First-principles data

Task: estimate the PBE result for ordered TaAs$_{0.5}$P$_{0.5}$ in Imm2, No. 44.
Answer: volume per atom 16.8 Å³ per atom

Q: What does PBEsol give for B-beta CsSnI$_3$?
A: The volume per atom is 45.5 Å³ per atom.
In the lab, CsSnI3 (Pnma) shows a volume of 43.59 Å³/atom (300 K, diffraction).